{"formula": "Sr4Cu4Si7Ge", "sg": "Cm", "xc": "r2SCAN meta-GGA", "mean atomic volume [Å³/atom]": 19}
{"formula": "intermetallic SrAg2GaSn", "sg": "Imm2", "xc": "PET-OMAD-S (machine-learned potential)", "mean atomic volume [Å³/atom]": 23}
{"formula": "intermetallic ZrTa8Nb2", "sg": "C2/m", "xc": "r2SCAN meta-GGA", "mean atomic volume [Å³/atom]": 18}
{"formula": "iron germanide Fe3Ge", "sg": "Pm-3m", "xc": "PET-OMat-S (machine-learned potential)", "mean atomic volume [Å³/atom]": 12, "expt.": "Fe3Ge (P63/mmc): volume 12.21 Å³/atom (diffraction)"}
{"formula": "AgGa2AsSe2", "sg": "I-4m2", "xc": "MACE-MPA-0 (machine-learned potential)", "mean atomic volume [Å³/atom]": 25}
{"formula": "ordered Hf1.5Ti1.5Si2", "sg": "Amm2", "xc": "DFT (PBEsol)", "mean atomic volume [Å³/atom]": 16}
{"formula": "intermetallic CoNi", "sg": "R-3m", "xc": "MACE-MPA-0 (machine-learned potential)", "mean atomic volume [Å³/atom]": 11}
{"formula": "intermetallic Sr4Ca3Au2", "sg": "C2/m", "xc": "AM05", "mean atomic volume [Å³/atom]": 37}
{"formula": "KAg3Cl5F", "sg": "Amm2", "xc": "DFT (PBEsol)", "mean atomic volume [Å³/atom]": 23}
{"formula": "La2Cr4Si3GeC2", "sg": "I4mm", "xc": "MACE-MPA-0 (machine-learned potential)", "mean atomic volume [Å³/atom]": 15}
{"formula": "Zr6MnSnPb", "sg": "P-6", "xc": "DFT-LDA", "mean atomic volume [Å³/atom]": 21}
{"formula": "zinc nickel oxide Zn3NiO4", "sg": "Cmmm", "xc": "rigid-ion Morse (force field)", "remark": "not the ground state", "mean atomic volume [Å³/atom]": 9}
{"formula": "intermetallic Mg2CuAl", "sg": "P6_3/mmc", "xc": "r2SCAN meta-GGA", "mean atomic volume [Å³/atom]": 17}
{"formula": "strontium titanium nickel arsenide SrTiNiAs2", "sg": "I-4m2", "xc": "SevenNet-0 (machine-learned potential)", "mean atomic volume [Å³/atom]": 20}
{"formula": "intermetallic Co2Ag", "sg": "P-3m1", "xc": "EAM (force field)", "mean atomic volume [Å³/atom]": 13}
{"formula": "intermetallic LaAg2Zn", "sg": "R-3m", "xc": "PET-OMat-S (machine-learned potential)", "mean atomic volume [Å³/atom]": 23}